{"formula": "AsBrCa3Cl2", "sg": "P4/mmm, tetragonal", "case": "fixed Ca3SbBrCl2 cell", "xc": "DFT (LDA)", "computed minimum direct band gap [eV]": 1.697}
{"formula": "CuLiNaPS4", "sg": "I-4, tetragonal", "case": "-0.8% (001) biaxial strain", "xc": "DFT (r2SCAN)", "computed minimum direct band gap [eV]": 2.470}
{"formula": "Li2PtS2", "sg": "Cmc21", "xc": "SCAN0", "computed minimum direct band gap [eV]": 3.666}
{"formula": "Cd2HgTe6Zn3", "sg": "P3m1, trigonal", "xc": "hybrid DFT (HSE06)", "computed minimum direct band gap [eV]": 1.240, "hole effective mass mh* harmonically averaged over directions [m₀]": 0.257}
{"formula": "Ag2BaS2SnTe2", "sg": "C2, monoclinic", "xc": "DFT (LDA)", "computed minimum direct band gap [eV]": 0.330}
{"formula": "K2O3Pd", "sg": "C2/m, monoclinic", "xc": "hybrid DFT (HSE06)", "computed minimum direct band gap [eV]": 2.269}
{"formula": "bismuth oxyselenide (Bi2O2Se)", "sg": "I4/mmm, tetragonal", "case": "+3% (110) biaxial strain", "xc": "DFT (r2SCAN)", "computed minimum direct band gap [eV]": 1.429}
{"formula": "AgAlSe2", "sg": "P3m1", "xc": "DFT (r2SCAN)", "computed minimum direct band gap [eV]": 1.586, "measured": "AgAlSe2 (I-42d): band gap 2.55 eV"}
{"formula": "ordered In0.25Al0.75P", "sg": "R3m, rhombohedral", "case": "fixed InAl3As4 cell", "xc": "GW (G0W0 from PBEsol)", "computed minimum direct band gap [eV]": 2.047}
{"formula": "MgS", "sg": "P63mc", "xc": "PBEsol+D3(BJ)", "computed minimum direct band gap [eV]": 3.295}
{"formula": "ordered In0.25Ga0.25Al0.5N", "sg": "P-42m, tetragonal", "xc": "DFT-PBEsol", "computed minimum direct band gap [eV]": 1.890}
{"formula": "AlS2Tl", "sg": "I-4m2, tetragonal", "case": "fixed KAlS2 cell", "xc": "hybrid DFT (HSE06)", "computed minimum direct band gap [eV]": 3.024}
{"formula": "AgCuGa2Se4", "sg": "I-42m", "xc": "hybrid DFT (HSE06)", "computed minimum direct band gap [eV]": 0.854, "hole effective mass mh* harmonically averaged over directions [m₀]": 0.262}
{"formula": "ordered Hg0.25Zn0.75Se", "sg": "R3m, rhombohedral", "xc": "DD-RSH-CAM", "computed minimum direct band gap [eV]": 1.488}
{"formula": "B4N3P", "sg": "Pm", "xc": "DFT-PBEsol", "computed minimum direct band gap [eV]": 1.533}
{"formula": "wurtzite BP", "sg": "P63mc", "case": "+1.5% biaxial strain in the (10-10) plane, other dimensions held", "xc": "PBEsol+D3(BJ)", "computed minimum direct band gap [eV]": 2.606, "measured": "BP (F-43m): smallest direct gap 4.25 eV (film, photo- and electroreflectance)"}